Compound & Space group & System & expt. & Functional & Calculated band gap [eV] \\
\hline
MgSc2Pd3 & P4/mmm & - & - & DFT-HSE06 & 0.00 \\
Ge$_{2}$Si & I$\bar{4}$m2 & +4.5% shear, axes [001] and [110] & - & DFT-HSE06 & 0.74 \\
VB$_{2}$ (vanadium diboride) & R$\bar{3}$m & uniaxial [0001] strain of +1.6% & unstrained VB2 (P6/mmm): band gap = 0 eV (a metal, no gap) & DFT-HSE06 & 0.00 \\
AgC$_{2}$N$_{3}$ (silver(I) dicyanamide) & Pnma & - & - & GW (G0W0 from PBE) & 5.43 \\
In$_{6}$N$_{3}$PAs$_{2}$ & P31m & under 2 GPa pressure & - & DFT-r2SCAN & 0.00 \\
ScNbO$_{4}$ (scandium orthoniobate) & I4$_{1}$/a & - & ScNbO4 (monoclinic wolframite-type, P2/c): band gap = 4.8 eV (powder, UV-vis diffuse reflectance) & HLE17 & 3.43 \\
Cd$_{2}$HgZnS$_{4}$ & R3m & - & - & DSH+SOC & 1.95 \\
Ga3AlN4 & P-43m & +1.6% uniaxial strain along [001], other dimensions held & Al0.25Ga0.75N (alloy): optical gap = 4.2 eV (film, nanostructure, 10 K, approximate absorption edge, waveguide layer in GaN quantum dot heterostructure, photoluminescence excitation) & vdW-DF & 2.47 \\
Cd5S2SeTe2 & R3m & - & - & optB86b-vdW & 0.00 \\
Nb3CN2 & Ima2 & - & - & SCAN & 0.00 \\
NbW$_{2}$ & Cmme & - & - & DFT (LDA) & 0.00 \\
Cs$_{3}$Au$_{2}$Cl$_{2}$Br$_{3}$ & I4/mmm & - & - & DFT-PBEsol & 1.05 \\
AgZn$_{2}$InSe$_{4}$ & I$\bar{4}$2m & biaxial ε$_{∥}$ = -3%, (001) plane & - & WC & 0.28 \\
Mg5S4Te & I-4m2 & - & - & DFT-HSE06 & 2.52 \\
orthorhombic potassium metaniobate & - & +1.12% shear, axes [001] and [100] & - & WC & 2.12 \\
CdHgS$_{2}$ & P$\bar{4}$m2 & under 2 GPa pressure & - & M06-HF & 5.83 \\